First-principles data

According to r²SCAN+D3(BJ), tetragonal BeCd3O4 [I-42m] (at the lattice parameters of BeZn3O4) has a theoretical direct band gap of 0.991 eV. At the PET-MAD-S 1.6 (machine-learned potential) level, tetragonal AgAuAl2S4 [I-4] shows an average volume per atom of 21.1 Å^3/atom. At the r²SCAN-L level, SrBaBr2 [R-3m] shows a density of states within about 0.2 eV of the Fermi energy of 0.613 states/eV per atom and an avg. Fermi velocity vF of 2.216 10⁵ m/s. According to OFR2, NbTa2W3 [P4/mmm] (remark: doubtful: it includes the strain energy of another functional's geometry) has a ΔHf of -0.08 eV per atom. According to B3PW91, rhombohedral TlO3Cl [R3m] has a theoretical bandgap of 6.08 eV. At the PET-OMat-S+D3(BJ) (machine-learned potential) level, beta-MoSi2 [P6222] (remark: without LO-TO splitting) shows an ω_max(Γ) of 433 cm^-1. In the lab, MoSi2 (I4/mmm) shows a highest zone-centre phonon of 440 cm⁻¹ (Raman scattering). At the HSE06 level, BaPbSSe [R3m] shows a theoretical direct band gap of 2.417 eV and a hole effective mass mh* harmonically averaged over directions of 0.410 m_e. According to HSE06, tetragonal BaIrNiAs2 [I-4m2] has a ΔHf of -0.68 eV per atom.